Calculated properties

formula	space group	functional	remark	result	experiment
La2PdAl6 intermetallic	#164	PET-MAD-S 1.6 (machine-learned potential)	-	elastic constant C44 44.03 GPa; Poisson's ratio (Hill average) 0.257; longitudinal speed of sound in a polycrystal 4.829 km/s; transverse speed of sound in a polycrystal 2.761 km/s; elastic Debye temperature 331.9 K	-
Zr2VAl3	R-3m	HSE12s	doubtful	elastic constant C44 104.4 GPa; Poisson's ratio (Hill average) 0.171; longitudinal speed of sound in a polycrystal 7.103 km/s; transverse speed of sound in a polycrystal 4.474 km/s; elastic Debye temperature 559.4 K	-
Cs2BiF6 (cesium bismuth fluoride)	#164	SevenNet-0 (machine-learned potential)	-	elastic constant C44 6.82 GPa; Poisson's ratio (Hill average) 0.292; longitudinal speed of sound in a polycrystal 2.294 km/s; transverse speed of sound in a polycrystal 1.243 km/s; elastic Debye temperature 146.8 K	-
LiZrIrSn	F-43m	AM05	-	elastic constant C44 106.2 GPa; Poisson's ratio (Hill average) 0.276; longitudinal speed of sound in a polycrystal 5.022 km/s; transverse speed of sound in a polycrystal 2.795 km/s; elastic Debye temperature 364.1 K	-
Ti2NiGa intermetallic	#123	MACE-MPA-0 (machine-learned potential)	-	elastic constant C44 78.71 GPa; Poisson's ratio (Hill average) 0.333; longitudinal speed of sound in a polycrystal 5.520 km/s; transverse speed of sound in a polycrystal 2.762 km/s; elastic Debye temperature 378.5 K	-
Ta2NbC2Si	#107	MACE-MPA-0 (machine-learned potential)	-	elastic constant C44 27.87 GPa; Poisson's ratio (Hill average) 0.364; longitudinal speed of sound in a polycrystal 5.489 km/s; transverse speed of sound in a polycrystal 2.541 km/s; elastic Debye temperature 353.7 K	-
LiBSiS4	#82	SevenNet-l3i5 (machine-learned potential)	-	elastic constant C44 35.03 GPa; Poisson's ratio (Hill average) 0.256; longitudinal speed of sound in a polycrystal 5.838 km/s; transverse speed of sound in a polycrystal 3.344 km/s; elastic Debye temperature 417.5 K	-
ordered In1.5Ga0.5S1.5Se1.5	#146	SevenNet-l3i5 (machine-learned potential)	-	elastic constant C44 5.96 GPa; Poisson's ratio (Hill average) 0.417; longitudinal speed of sound in a polycrystal 3.842 km/s; transverse speed of sound in a polycrystal 1.450 km/s; elastic Debye temperature 170.1 K	-
ordered In0.6Ga0.4As0.2P0.8	#160	PET-MAD-S 1.6 (machine-learned potential)	-	elastic constant C44 31.63 GPa; Poisson's ratio (Hill average) 0.276; Vickers hardness (empirical estimate) 5.285 GPa; longitudinal speed of sound in a polycrystal 4.896 km/s; transverse speed of sound in a polycrystal 2.724 km/s; elastic Debye temperature 312.9 K	-
SrCdSn2O6 (strontium cadmium tin oxide)	#146	MACE-MPA-0 (machine-learned potential)	-	elastic constant C44 58.65 GPa; Poisson's ratio (Hill average) 0.296; longitudinal speed of sound in a polycrystal 5.719 km/s; transverse speed of sound in a polycrystal 3.077 km/s; elastic Debye temperature 431.4 K	-
ordered GaP0.5As0.25Sb0.25	#115	GFN1-xTB (tight binding)	-	elastic constant C44 36.49 GPa; Poisson's ratio (Hill average) 0.299; Vickers hardness (empirical estimate) 4.412 GPa; longitudinal speed of sound in a polycrystal 4.714 km/s; transverse speed of sound in a polycrystal 2.524 km/s; elastic Debye temperature 289.6 K	-
MoRu2Co intermetallic	#123	PET-OMat-S (machine-learned potential)	-	elastic constant C44 186.4 GPa; Poisson's ratio (Hill average) 0.274; longitudinal speed of sound in a polycrystal 6.357 km/s; transverse speed of sound in a polycrystal 3.545 km/s; elastic Debye temperature 495.1 K	-
Nb3Ru4Cu intermetallic	#139	SevenNet-0 (machine-learned potential)	-	elastic constant C44 29.59 GPa; Poisson's ratio (Hill average) 0.432; longitudinal speed of sound in a polycrystal 4.965 km/s; transverse speed of sound in a polycrystal 1.722 km/s; elastic Debye temperature 234.2 K	-
BaNi2As2 (barium nickel arsenide)	#164	PET-OMat-S (machine-learned potential)	-	elastic constant C44 28.26 GPa; Poisson's ratio (Hill average) 0.324; longitudinal speed of sound in a polycrystal 4.119 km/s; transverse speed of sound in a polycrystal 2.100 km/s; elastic Debye temperature 253.5 K	BaNi2As2 (C2/m): Debye temperature = 211 K
TiAuZn4	P6/mmm	SevenNet-0 (machine-learned potential)	-	elastic constant C44 20.35 GPa; Poisson's ratio (Hill average) 0.389; longitudinal speed of sound in a polycrystal 4.289 km/s; transverse speed of sound in a polycrystal 1.831 km/s; elastic Debye temperature 247.9 K	-
Mg3Ta2O8 (magnesium tantalum oxide)	#166	PET-OMAD-S+D3(BJ) (machine-learned potential)	-	elastic constant C44 84.77 GPa; Poisson's ratio (Hill average) 0.311; longitudinal speed of sound in a polycrystal 5.742 km/s; transverse speed of sound in a polycrystal 3.004 km/s; elastic Debye temperature 440.8 K	-